Simulation summary

1. Hg4ZnS5 (I-4m2): r2SCAN+rVV10 (remark: doubtful: the gap is so narrow that the bands may be crossed or inverted) computed direct band gap 0.145 eV
2. CdSn3O4 (Pmm2), on the lattice of MgSn3O4: CAM-B3LYP computed direct band gap 4.111 eV
3. CsRbK2S2 (P4mm): r2SCAN meta-GGA computed direct band gap 2.719 eV
4. SnGeSi6 (P3m1): HSE06 hybrid DFT computed direct band gap 0.573 eV
5. gallium(III) antimonide (GaSb), -1.5% biaxial strain in the (110) plane: M05 computed direct band gap 1.598 eV [experimental value: unstrained GaSb (zincblende, F-43m): band gap 0.81 eV (4 K)]
6. Sr3Ca3PbS8 (R-3m): HSE06 hybrid DFT computed direct band gap 1.142 eV
7. BaScSiF (P4/nmm), +1.5% biaxial strain in the (100) plane: HSE06 hybrid DFT computed direct band gap 1.397 eV, strain-induced change in total energy 3.038 meV per atom, mean in-plane stress (negative in compression) 1.260 GPa
8. GaAlAs2 (Pmm2): DFT (PBEsol) computed direct band gap 1.058 eV
9. Ag2SrGeCl6 (R3): evGW0@PBEsol computed direct band gap 4.886 eV
10. CsKAg2O4 (C2), -3% biaxial strain in the (001) plane: B3PW91 computed direct band gap 3.328 eV
11. CsRbAl2S4 (C2), -3% uniaxial strain along [010]: N12-SX computed direct band gap 4.615 eV
12. K3Zn2F7 (I4/mmm), +1.6% biaxial strain in the (100) plane: r2SCAN+D3(BJ) computed direct band gap 6.242 eV
13. Ba3Lu2O6 (I4/mmm): HSE06 hybrid DFT computed direct band gap 3.888 eV
14. Li2MgBr4 (Cmmm): rVV10 computed direct band gap 4.226 eV
15. CsBrF2 (Pnnm), at 6 GPa: DD-r2SCANH computed direct band gap 7.126 eV
16. CuInPbTe3Se (P1), on the lattice of CuInSnTe3Se: HSE06 hybrid DFT (remark: doubtful) computed direct band gap 0.387 eV